Simulation summary

tetragonal AgInGeSe4 in I-4 by HSE → computed min. direct gap 1.88 eV
trigonal barium zincate in P3121 by r2SCANh → computed min. direct gap 3.72 eV, crystal density 5.83 g cm⁻³, E_hull (compound itself excluded from the hull) -12 meV atom⁻¹
cubic gallium(III) phosphide by HSE → computed min. direct gap 2.79 eV, computed band-gap energy (incl. SOC) 2.23 eV; vs experimental value: smallest direct gap 2.78 eV (zincblende, 300 K, at zone centre), band gap 2.25 eV (zincblende, 300 K)
orthorhombic Ti3O3N2 in Cmcm by HSE → computed min. direct gap 2.90 eV, crystal density 4.03 g cm⁻³, E_hull (compound itself excluded from the hull) 13 meV atom⁻¹
tetragonal AgCuAl2Te4 in I-4 by r2SCAN+rVV10 → computed min. direct gap 1.59 eV
monoclinic FeSbSe in P21/c by HSE → computed min. direct gap 1.46 eV
TbSBr in P21/c by HSE (remark: 4f levels left out) → computed min. direct gap 3.60 eV
layered perovskite Ca3Ti2O7 by HSEsol → computed min. direct gap 4.11 eV, crystal density 3.93 g cm⁻³, E_hull (compound itself excluded from the hull) 7 meV atom⁻¹; vs experimental value: band gap 3.94 eV (single crystal, 300 K, optical absorption), density 3.75 g/cm³ (annealed at 1200 C)
rhombohedral Mg2P2Se6 in R-3 by HSE → computed min. direct gap 3.01 eV
MgCr2Se4 in Fd-3m by HSE → computed min. direct gap 2.11 eV, computed band-gap energy (incl. SOC) 1.42 eV
monoclinic Ca2ScTaO6 in P21/c by r²SCAN → computed min. direct gap 4.34 eV
monoclinic cesium trivanadate in P21/m by HSE → computed min. direct gap 3.61 eV
YBiO4 in P2/c by HSE → computed min. direct gap 2.22 eV
tetragonal MgZnSe2 in P-4m2 by HSE → computed min. direct gap 2.95 eV
cubic Zn4Te3Se in P-43m by HSE → computed min. direct gap 2.09 eV
rhombohedral CaGeTe2 in R-3m by HSE → computed min. direct gap 2.08 eV
monoclinic In3AlN4 in Cm by r2SCANh → computed min. direct gap 1.37 eV, computed band-gap energy (incl. SOC) 1.38 eV, crystal density 6.31 g cm⁻³, E_hull (compound itself excluded from the hull) 70 meV atom⁻¹
MgTeO4 in P21/c by HSE → computed min. direct gap 3.30 eV
monoclinic LaGaTe2 in P21/m by HSE → computed min. direct gap 1.57 eV, computed band-gap energy (incl. SOC) 1.44 eV, crystal density 6.51 g cm⁻³, E_hull (compound itself excluded from the hull) 22 meV atom⁻¹
orthorhombic Y3AlO6 in Cmc21 by HSE → computed min. direct gap 6.22 eV
Rb2SiAs2 in Ibam by r²SCAN → computed min. direct gap 1.78 eV
tetragonal tricalcium aluminate in I4/mmm by r2SCANh → computed min. direct gap 4.16 eV, crystal density 3.58 g cm⁻³, E_hull (compound itself excluded from the hull) 42 meV atom⁻¹; vs experimental value: Ca3Al2O6 (cubic, Pa-3): density 3029 kg/m³ (X-ray density)
Al3CrO6 in R3 by HSE → computed min. direct gap 5.66 eV
triclinic CsPO2S in P-1 by HSE → computed min. direct gap 5.57 eV